First-principles data

Compound, Space group, measured, Theory, Bulk modulus [GPa]
irarsite (IrAsS), "P2₁3, no. 198", -, r²SCAN+rVV10, 188
Sc2Tc3Ru, P63/mmc, -, r2SCAN meta-GGA, 202
Tl₂Sb₂O(PO₄)₂, "P1̄, no. 2", -, r2SCAN meta-GGA, 15
TiGeO₄, "Pmmm, no. 47", -, r2SCAN meta-GGA, 239
hexagonal Sb₂Te, "P3̄m1, no. 164", -, r²SCAN+D4, 37
alphaII-VO(PO₄), -, -, r²SCAN+U, 45
CoSc₃O₆, "R3̄, no. 148", -, r2SCAN meta-GGA, 196
BeSiO₃, "Aem2, no. 39", -, r2SCAN meta-GGA, 92
PtTe₃, "Ia3̄d, no. 230", -, r²SCAN+rVV10, 78
Fe₃Ni, "R3̄m, no. 166", -, r2SCAN meta-GGA, 189
ZnAu2O4, C2/m, -, r2SCAN meta-GGA, 153
ScTiN₂, "P6₃/mmc, no. 194", -, r2SCAN meta-GGA, 244
In₅SbTe₄, "I4/mmm, no. 139", -, r²SCAN+rVV10, 52
Ti3Po2O10, Pbcn, -, r2SCAN meta-GGA, 152
NbWTc2, Fm-3m, -, r2SCAN meta-GGA, 287
AgAuSiSe₃, "Cc, no. 9", -, r²SCAN+rVV10, 30
TbNiC2, Amm2, -, r2SCAN meta-GGA, 169
CaPdO2, P4/mmm, -, r²SCAN+rVV10, 138
RbBaYWO₆, "P4/nmm, no. 129", -, r2SCAN meta-GGA, 142
CoRu₃Sb₉Te₃, "R3̄, no. 148", -, r2SCAN meta-GGA, 96
Li₂Ag₄Te₃, "P2/c, no. 13", -, r²SCAN+D4, 43
orthorhombic SiS2, Ibam, -, r²SCAN+rVV10, 17
LiThAgAs₂, "P3m1, no. 156", -, r2SCAN meta-GGA, 72
GdAuO₃, "Pnma, no. 62", -, r2SCAN meta-GGA, 83
LiGaS2, Pna21, -, r2SCAN meta-GGA, 47
TlBiTe2, R3m, -, r2SCAN meta-GGA, 29
hexagonal MgB₂, -, "bulk modulus = 155 GPa (hexagonal MgB2 (AlB2 type), powder, 300 K, synchrotron x-ray diffraction in diamond anvil cell)", r2SCAN meta-GGA, 153
TlCu₃In₆SiTe₁₃, "P1, no. 1", -, r²SCAN+rVV10, 26
A15 Nb3Ga, Pm-3n, bulk modulus = 198 GPa (powder), GGA-PBEsol, 180
La2BiO2, I4/mmm, -, r²SCAN+rVV10, 67
CsInSi₇Te₁₂, "P1, no. 1", -, GGA-PBEsol, 5
BaZn₄Se₅, "P4̄m2, no. 115", -, r²SCAN+rVV10, 62